At the r²SCAN level, ordered Sn0.25Ge0.125Si0.625 (Cmm2, #35) shows a mean electron mass of 0.32 m_e.
According to GGA-PBEsol, hafnium oxide (HfO2) (Pa-3, #205) has a shear modulus (Hill average) of 107.9 GPa, a Young's modulus (Hill average) of 284.1 GPa, an elastic constant C11 of 423.2 GPa, an elastic constant C12 of 176.5 GPa and an elastic constant C44 of 98.63 GPa. When HfO2 (P21/c) is measured, the shear modulus is 109.2 GPa (powder, sonic resonance at room temperature). When HfO2 (monoclinic, P21/c) is measured, the Young's modulus is 240 GPa (298 K).
At the MACE-MPA-0 (machine-learned potential) level, lead zirconium titanium oxide (Pb3ZrTi2O9) (P4mm, #99) (+1.5% isotropic strain within the (001) plane) shows an energy relative to the unstrained cell of 2.360 meV/atom and a mean in-plane stress, positive in tension of 1.631 GPa.
According to DFT-LDA, Hg6PAs (P-6m2) (remark: doubtful: it includes the strain energy of another functional's geometry) has an energy of formation of 0.37 eV/atom.
At the PBE+D3(BJ) level, mercury tin selenide (HgSnSe3) (P3m1, #156) (under uniaxial strain of +3.6% in the [11-20] direction) shows a volume of 25.5 Å³/atom.
According to EAM (force field), WMoAl10 (P312) (at 12 GPa) has a volume of 15.1 Å³/atom.
According to GW (G₀W₀@PBE), scandium gallium oxide (ScGaO3) (R32, #155) has a calculated smallest direct gap of 5.768 eV.
According to optB88-vdW, sodium niobium nitride (NaNbN2) (R-3m, #166) has a volume of 12.1 Å³/atom.